Simulation summary

| formula | symmetry | system | theory | result | observed |
|---|---|---|---|---|---|
| PtIn5 | I4/mcm | (100) surface, 10.5 Å film | HISS | calculated Eg 0.00 eV | - |
| GaNi4Zr | F-43m | point defect Cd_{Ga}, 1-in-4 replacement | optB88-vdW | density of electronic states g(E) within roughly 0.4 eV on either side of the Fermi level 0.794 states/eV per atom | - |
| cubic CeO2 (111) | - | 15.6-Å-thick slab | HSE06 | valence band maximum below the vacuum level 7.25 eV | CeO2 (Fm-3m): ionisation energy = 7.7 eV (film, (111) face, photoelectron spectroscopy) |
| Mn3FeB3C | Pm | - | PBEsol | net magnetization 0.79 μB per atom | - |
| Zr2SSe3 | Pmn21 | - | rVV10 | electron effective mass 0.59 m0 | - |
| Ga5N2P2As | Imm2 | - | HSE06 | calculated largest spacing between adjacent energy levels near the Fermi level 1.300 eV; calculated energy gap between occupied and unoccupied states 1.300 eV | - |
| NbTa3Ba5O15 | P3m1 | - | MACE-MPA-0 (machine-learned potential) | V/N 15.0 Å^3/atom | - |
| Ni3Rh | Pm-3m | - | LDA | net magnetization 0.50 μB per atom | - |